Compound	Symmetry	Method	Remark	Formation energy [eV per atom]	experiment
PbSnS2	P4/mmm	GGA-PBEsol	-	-0.51	-
Zn2Pb2SSe3	P3m1	GGA-PBEsol	-	-0.46	-
BiTe (bismuth monotelluride)	Fm-3m	AM05	-	-0.08	BiTe (P-3m1): formation enthalpy -34 kJ/mol (298 K, EMF of concentration cells)
AlAuSe2	I-42d	HSE	-	-0.61	-
Al2Ir2Co	I4/mmm	GGA-PBEsol	-	-0.25	-
HgAg2Br2I2	P1	GGA-PBEsol	-	-0.45	-
NaCuC2	P4/mmm	r2SCAN+D3(BJ)	-	0.29	-
ordered AlP0.875As0.125	Fmm2	GGA-PBEsol	-	-0.56	-
Mo5Mn4Ta	P4/mmm	GGA-PBEsol	-	0.11	-
Ru3Mn	Pmmn	SevenNet-0 (machine-learned potential)	-	0.00	-
TlDySe2	R-3m	GGA-PBEsol	-	-1.33	-
Pt2Sr2SiGe5	Amm2	BLYP	doubtful: it includes the strain energy of another functional's geometry	-0.53	-